First-principles data

Within DFT (PBEsol), face-centered cubic La is found to have a calculated energy gap of 0.00 eV. Measurements on La (Fm-3m) find a band gap of 0 eV (fcc, a metal, no gap). rhombohedral Al4C3 (+0.75% axial strain in the [0001] direction) was studied in DFT (PBEsol), where its unit-cell parameter a equals 3.336 Å, its unit cell dimension c equals 25.17 Å, its D_calc equals 2.957 g/cc, its mean NN distance equals 1.973 Å, its minimum first-shell distance around Al equals 1.931 Å and its maximum first-shell bond length around aluminum equals 2.182 Å. Measurements on unstrained Al4C3 (D71, R-3m) find a density of 2.95 g/cm³. Measurements on unstrained Al4C3 (R-3m) find a = 3.338, c = 25.002 Å (powder X-ray diffraction). shandite-type Ni3Pb2Se2 (#166) was studied in HSE06 hybrid DFT, where its calculated energy gap equals 0.00 eV. zinc-blende BN was studied in PET-MAD-S 1.6 (machine-learned potential), where its mean atomic volume equals 5.9 Å³/atom. As measured, BN (F-43m) has a volume of 5.91 Å³/atom (diffraction). Within GW (G0W0 from PBE), T2-MgAl2C2 is found to have a calculated energy gap of 2.45 eV. Within r2SCAN meta-GGA, BeAl2C2 (#164) is found to have a conduction-band effective mass of 0.36 mₑ. Within DFT (PBEsol), rock-salt PbSe (#225) is found to have a κ_l,avg (300 K) of 1.943 W/m-K and a mean κ_lat of the monoisotopic crystal at T = 300 K of 1.952 W/m-K. As measured, it has a thermal conductivity of 0.017 W/(cm K) (298 K, lattice part). rock-salt SrO was studied in r2SCAN meta-GGA, where its mean atomic volume equals 17.3 Å³/atom. As measured, it has a volume of 14.99 Å³/atom (diffraction). B2 RuAl (#221) was studied in r2SCAN meta-GGA, where its intrinsic resistivity at 300 K equals 6.9 uOhm cm. Measurements on it find a resistivity of 14.3 μΩ cm (polycrystal, 300 K, van der Pauw). Within DFT (PBE), nickeline (NiAs) (#194) is found to have a mean atomic volume of 14.5 Å³/atom. Experiment gives it a volume of 14.07 Å³/atom (diffraction). Within DFT (PBEsol), bcc Li (-1.5% biaxial strain parallel to (111)) is found to have a calculated energy gap of 0.00 eV. Experiment gives unstrained Li (bcc, Im-3m) a band gap of 0 eV (a metal, no gap). TiO (P63/mmc) was studied in DFT (PBEsol), where its compression modulus equals 250 GPa. Within DFT (PBE), L10 NiCu is found to have a mean atomic volume of 11.4 Å³/atom. NbTaW2 (#123) was studied in DFT (PBEsol), where its elastic tensor component C13 equals 186.2 GPa, its elastic tensor component C33 equals 402.2 GPa, its elastic tensor component C44 equals 72.12 GPa, its Drude plasma energy ħω_p averaged over directions equals 8.191 eV, its Drude ħω_p (ab-plane component) equals 8.159 eV and its intraband plasma energy for polarisation parallel to the c axis equals 8.254 eV. Within DFT (PBEsol), GeSi3 (#156) (-1% biaxial strain parallel to (0001)) is found to have a compression modulus of 94 GPa. Within PET-OMAD-S (machine-learned potential), rock-salt PbTe (#225) is found to have a mean atomic volume of 33.4 Å³/atom. In experiments on it, the volume is 29.18 Å³/atom (diffraction). Within r2SCAN meta-GGA, TiAgAl2 (P4/mmm) is found to have a DOS near E_F (about ±0.2 eV) of 0.462 states/eV per atom, a mean Fermi velocity ⟨v_F⟩ of 4.872 10⁵ m/s, a Voigt–Reuss–Hill shear modulus of 66.51 GPa, a Young's modulus (Voigt–Reuss–Hill average) of 168.2 GPa, an elastic tensor component C11 of 192.5 GPa and an elastic tensor component C12 of 80.14 GPa. α-NiS (#194) (at 15 GPa) was studied in SevenNet-0 (machine-learned potential) (remark: doubtful: it relaxed to a cell whose proportions differ from the given one's by over 8%), where its mean atomic volume equals 11.9 Å³/atom. In experiments on NiS (P63/mmc) at ambient pressure, the volume is 13.71 Å³/atom (300 K, diffraction). wurtzite AlN (#186) (at 15 GPa) was studied in HSE06@PBE, where its calculated energy gap equals 6.15 eV. When AlN (2H, P63mc) at ambient pressure is measured, the band gap is 6.2 eV (300 K). Within DFT-LDA, rock-salt TaC (Fm-3m) (at 12 GPa) is found to have a mean atomic volume of 10.4 Å³/atom. As measured, TaC (Fm-3m) at ambient pressure has a volume of 11.04 Å³/atom (diffraction). CuAu-ordered GaAlN2 (-1% biaxial strain parallel to (001)) was studied in HSE06@PBE, where its calculated energy gap equals 4.22 eV. tetragonal TiH2 was studied in DFT-LDA, where its compression modulus equals 158 GPa. Measurements on it find a bulk modulus of 142 GPa (powder, synchrotron X-ray diffraction to 90 GPa). PbFCl-type CaFCl (at 6 GPa) was studied in DFT (PBEsol) (remark: without LO-TO splitting), where its maximum zone-center phonon frequency (no LO-TO splitting) equals 370 cm-1. Within PET-OMAD-S (machine-learned potential), ScAg4 (#87) is found to have a mean atomic volume of 17.1 Å³/atom. Experimentally, it has a volume of 17.58 Å³/atom (diffraction).